Task: estimate the DFT-r2SCAN result for In₃Cu₅O₄ in Cm (remark: doubtful).
Answer: electronic DOS in a window of about ±0.4 eV centered on the Fermi energy 0.185 states/eV per atom

Q: What does DFT-PBEsol give for ordered Cd₀.₅Hg₀.₅S₀.₅Te₀.₅ in P3m1 (-0.5% (0001) biaxial strain)?
A: The volume per atom is 30 Å³ per atom.

Task: estimate the rev-vdW-DF2 result for GeSn₂C₃ in P3m1.
Answer: volume per atom 15 Å³ per atom

Task: estimate the WC result for LuLa4Sc3Si4 in C2/m (+1% uniaxial strain along [001], other dimensions held).
Answer: calculated band gap 0.0 eV

Task: estimate the DFT-PBEsol result for ThRu2Sn2 in I4/mmm.
Answer: E_form -0.3 eV atom⁻¹

Q: What does DFT-PBEsol give for epsilon-Ti₂N in P4₂/mnm (ε_[100] = -3%, uniaxial)?
A: The electronic DOS in a window of about ±0.2 eV centered on the Fermi energy is 0.492 states/eV per atom.

Q: What does DFT-PBE give for ordered In₀.₂₅Ga₀.₇₅P₀.₅Sb₀.₅ in R3m?
A: The electronic DOS in a window of about ±0.2 eV centered on the Fermi energy is 0.035 states/eV per atom.

Q: What does PBE+D3(BJ) give for Bi₃As₅O₁₂ in P1?
A: The average electron effective mass is 1.40 m₀.

Q: What does DFT-PBEsol give for ordered ZnS₀.₅Se₀.₂₅Te₀.₂₅ in Pmm2 (-1% (010) biaxial strain)?
A: The calculated minimum direct band gap is 1.090 eV.

Q: What does WC give for NbMoN₂ in P3̄m1 (+4.5% [11̄00]/[0001] shear strain)?
A: The calculated band gap is 0.0 eV.

Task: estimate the DFT-PBEsol result for InSbSTe₂ in Pm (lattice fixed to that of BiSbSTe₂).
Answer: average nearest-neighbour interatomic distance 2.769 angstrom and mean In-site bond distance (CN = 6) 2.935 angstrom

Task: estimate the DFT-PBE result for Lu2ScAlO6 in P4/mmm.
Answer: average electron effective mass 0.48 m₀

Q: What does PET-OMAD-S+D3(BJ) (machine-learned potential) give for a nanosheet of As₄P₃I₃ (biaxially strained in plane by +1%)?
A: The strain energy per atom is 0.729 meV/atom and the average in-plane stress (tensile positive) is 0.374 N/m.

Q: What does DFT-r2SCAN give for CuBiVO4 in P4322?
A: The maximum spin magnetic moment on a single atom is 0.990 μ_B.

Task: estimate the PBE+D3 result for MgCl2 in P42/mnm (-1% biaxial strain in the (001) plane).
Answer: volume per atom 22 Å³ per atom
In experiments on unstrained MgCl2 (P-3m1), the volume is 22.68 Å³/atom (diffraction).

Q: What does DFT-PBE give for ordered PbSi₀.₅Ge₁.₅ in P3m1?
A: The calculated band gap is 0.0 eV.

Task: estimate the PBE+D3(BJ) result for low cristobalite (SiO₂) (remark: doubtful: it includes the strain energy of another functional's geometry).
Answer: E_form -2.8 eV atom⁻¹
Experiment gives it a formation enthalpy of -909.5 kJ/mol, or -3.142 eV/atom (α-cristobalite, 298 K).

Task: estimate the DFT-PBEsol result for a nanosheet of ordered Sn₀.₅Ge₀.₅O₂ (+1.6% uniaxial strain along the shortest lattice vector, other dimensions fixed).
Answer: average nearest-neighbour interatomic distance 1.967 angstrom, thickness between the outermost atoms 1.970 angstrom, min. Sn–1NN distance 2.076 angstrom and distance from tin to the furthest atom in its first coordination sphere 2.083 angstrom

Q: What does DFT-PBE give for KLiTa2O6 in Pmm2 (+0.8% uniaxial strain along [010])?
A: The distance from tantalum to the furthest atom in its first coordination sphere is 2.145 angstrom and the mean transverse normal strain is -0.192 %.

Q: What does TPSS give for Ti3Zn in Pm-3m?
A: The E_form is -0.1 eV atom⁻¹.

Task: estimate the DFT-PBEsol result for monoclinic ZrO2 in P21/c (at 7.5 GPa).
Answer: calculated minimum direct band gap 4.056 eV
When ZrO2 (monoclinic, P21/c) at ambient pressure is measured, the smallest direct gap is 5.3 eV (electron energy loss spectroscopy).

Task: estimate the GW (G0W0@PBE) result for ordered Mg₀.₂₅Cd₀.₅Zn₀.₂₅O in Pm.
Answer: calculated minimum direct band gap 1.316 eV

Q: What does DFT-r2SCAN give for hexagonal HfB₂ (ε_[0001] = +1.6%, uniaxial)?
A: The mean transverse normal strain is -0.290 %.

Task: estimate the DFT (LDA) result for NbWS3Te in P3m1 (+1.5% biaxial strain in the (0001) plane).
Answer: calculated band gap 0.0 eV

Q: What does DFT-PBE give for cubic BiFeO₃?
A: The volume per atom is 11 Å³ per atom.
Experimentally, BiFeO3 (R3c) has a volume of 12.47 Å³/atom (295 K, diffraction).

Task: estimate the r2SCAN+SOC result for C49 TiSi₂ (remark: doubtful: it includes the strain energy of another functional's geometry).
Answer: E_form -0.6 eV atom⁻¹
In experiments on TiSi2 (Fddd), the formation enthalpy is -160 kJ/mol (mass spectrometry).

Task: estimate the DFT-PBEsol result for ordered ZnSe₀.₅Te₀.₅ in R3m (ε_[0001] = +2%, uniaxial).
Answer: strain energy per atom 2.596 meV/atom and uniaxial stress (+ tensile, − compressive) 1.752 GPa

Task: estimate the DFT-r2SCAN result for rock-salt ScN (P = 10 GPa).
Answer: calculated minimum direct band gap 1.214 eV
Experimentally, ScN (rock-salt, Fm-3m) at ambient pressure has a smallest direct gap of 2.1 eV.

Q: What does mBJ give for B₃N₂P in Imm2?
A: The average electron effective mass is 0.37 m₀.

Task: estimate the MACE-MPA-0 (machine-learned potential) result for Y₂HfSiO₇ in Cm (ε_[001] = +1%, uniaxial).
Answer: volume per atom 15 Å³ per atom

Q: What does DFT-PBE give for AgGaO₂ in I4̄2d?
A: The calculated band gap is 0.0 eV.
Experimentally, AgGaO2 (β, cristobalite type) has a band gap of 2.18 eV.

Q: What does SevenNet-0 (machine-learned potential) give for NaZnSn in P6₃/mmc (remark: doubtful: it relaxed to a cell whose proportions differ from the given one's by over 8%)?
A: The compression modulus is 29 GPa.